DFT results

EAM (force field) gives Pd₂PtNi₉ in P4/mmm a volume of 11.8 Å³/atom.

Experiment gives unstrained MnSi (P213) a volume of 11.82 Å³/atom (diffraction). DFT-PBEsol predicts that B20 manganese monosilicide (uniaxial strain ∥ [001]: +1.5%) has a volume of 11.4 Å³/atom.